Computed values

Si3As4 (P63/m) / DFT (PBE) / volume: 26 Å^3/atom
WGe<sub>2</sub>SiO<sub>8</sub> (Immm, no. 71), biaxially strained by -2.4% in the (001) plane / DFT-LDA / volume: 9 Å^3/atom
TiW (Cmmm, no. 65), under uniaxial strain of +1.5% in the [010] direction / DFT (PBE) / volume: 16 Å^3/atom
magnesium orthosilicate (Mg<sub>2</sub>SiO<sub>4</sub>) (P-3m1, no. 164), initialized in the C2/m phase / rigid-ion Morse (force field) / volume: 11 Å^3/atom [measured: Mg2SiO4 (Pnma): volume = 10.34 Å³/atom (diffraction)]
MgHgS2 (R3m) / DFT-LDA / volume: 23 Å^3/atom
C<sub>5</sub>Si (P3m1, no. 156), biaxially strained by +1.5% in the (0001) plane / non-SCC DFTB+LJ (tight binding) / volume: 8 Å^3/atom
CdHgS<sub>2</sub> (P-4m2, no. 115) / MACE-MPA-0+D3(BJ) (machine-learned potential) / volume: 26 Å^3/atom
beta-HGaO<sub>2</sub> (Pmn2<sub>1</sub>, no. 31) / DFT (r2SCAN) / volume: 8 Å^3/atom [measured: HGaO2 (Pnma): volume = 8.21 Å³/atom (303 K, diffraction)]
Sn<sub>3</sub>GeSe<sub>4</sub> (Cm, no. 8) / rev-vdW-DF2 / volume: 27 Å^3/atom
CdMg<sub>2</sub>ZnO<sub>4</sub> (Amm2, no. 38), biaxially strained by -1.2% in the (001) plane / PET-OMAD-S (machine-learned potential) / volume: 13 Å^3/atom
cubic trivanadium silicide, pressure: 4 GPa / DFT (r2SCAN) / volume: 13 Å^3/atom [measured: V3Si (Pm-3n) at ambient pressure: volume = 13.15 Å³/atom (diffraction)]
LiMg<sub>14</sub>Ga (Amm2, no. 38) / DFT (PBEsol) / volume: 22 Å^3/atom